Calculated properties

Q: What does DD-r2SCANH with spin-orbit coupling give for orthorhombic AlSbSe3 (Cmc2_1, no. 36)?
A: The calculated band gap is 2.05 eV.

Task: estimate the evGW0 result for monoclinic Na2GeS3 (P2_1/c, no. 14).
Answer: calculated band gap 4.72 eV

Q: What does r²SCAN give for tetragonal Ac4Mg3Cd5Al8 (P-4m2, no. 115)?
A: The calculated band gap is 0.00 eV.

Q: What does HSE06 give for monoclinic PZO (P2_1/c, no. 14)?
A: The calculated band gap is 3.87 eV.

Q: What does HSE06 give for KTaW2Si6N12 (P-62m)?
A: The calculated band gap is 2.24 eV.

Task: estimate the G0W0 with spin-orbit coupling result for tetragonal ZnGeTeO6 (P4_2nm, no. 102).
Answer: calculated band gap 3.17 eV

Task: estimate the DD-RSH-CAM with spin-orbit coupling result for tetragonal LiAl2AsS2 (I-4m2, no. 119).
Answer: calculated band gap 3.27 eV

Q: What does HSE06+D3 give for tetragonal AgAlSi2P4 (I-42m, no. 121)?
A: The calculated band gap is 1.35 eV.

Q: What does HSE06 give for trigonal CaMg5Bi4 (P-3m1, no. 164) (remark: without spin-orbit coupling)?
A: The calculated band gap is 0.55 eV.

Q: What does HSE06 give for orthorhombic InSiAs (Imm2, no. 44)?
A: The calculated band gap is 1.17 eV.

Measurements on AgIn5S8 (alloy, Fd-3m) find a band gap of 1.84 eV (ellipsometry).
Q: What does HSE06 give for cubic AgIn5S8 (F-43m, no. 216)?
A: The calculated band gap is 0.95 eV.

Task: estimate the r²SCAN result for tetragonal ordered ScGa0.5Al2.5 (P4/mmm, no. 123).
Answer: calculated band gap 0.00 eV